Simulation summary

1. ordered In0.8Al0.2P0.8Sb0.2 in Imm2, +1.5% uniaxial deformation along [010]: BLYP volume per atom 28.7 Å³ per atom
2. Al1 Ga4 In1 P4 Sb2 in C2: rSCAN (remark: doubtful: it includes the strain energy of another functional's geometry) formation energy from the elements -0.37 eV atom⁻¹
3. Cd2 Mg1 S6 Zn3 in P3m1: PBEsol+D3(BJ) conduction-band effective mass 0.16 mₑ
4. Ag2 Ca1 Ge2 in I4/mmm: DFT (PBEsol) volume per atom 19.8 Å³ per atom; vs lab value: volume 20.49 Å³/atom (diffraction)
5. Cu1 Mg2 Sc1 in I4/mmm: BLYP formation energy from the elements -0.18 eV atom⁻¹
6. magnesium cyanamide in R-3m: DFT (r2SCAN) calculated E_gap 4.25 eV
7. ordered Ba0.5Ca1.5Zn in P4mm: DFT (r2SCAN) unit-cell parameter a 3.795 angstrom, unit cell dimension c 13.75 angstrom, volumetric mass density 3.256 g/cm3, ⟨dNN⟩ 3.221 angstrom, mean separation ⟨d⟩ between zinc and its 8 closest neighbors 3.249 angstrom
8. Ba1 Ga6 in P4/mmm: PET-MAD-S 1.6 (machine-learned potential) (remark: without LO-TO splitting) top zone-centre optical mode 253 cm^-1
9. Mg5 O6 Zn1 in R32, under biaxial strain of +1% in the (0001) plane: OFR2 strain energy Es 1.629 meV/atom, average in-plane stress (σxx + σyy)/2 (tensile > 0) 2.478 GPa
10. Ga2 Ir1 Lu1 Ru1 in I-4m2: hybrid DFT (HSE06) elastic stiffness c33 200.6 GPa, elastic stiffness c44 0.62 GPa, Poisson's ratio νH in the Hill approximation 0.426, polycrystalline P-wave velocity 3.829 km s⁻¹, aggregate shear-wave velocity VS 1.379 km s⁻¹, θD from elastic constants 179.4 K
11. Au2 Si2 Y1 in I4/mmm, using the YCu2Si2 cell parameters: BEEF-vdW average DOS within approximately ±0.2 eV of the Fermi level 0.192 states/eV per atom
12. H6 Mg2 Sr1 in P-31m: DFT (r2SCAN) (remark: without LO-TO splitting) top zone-centre optical mode 1348 cm^-1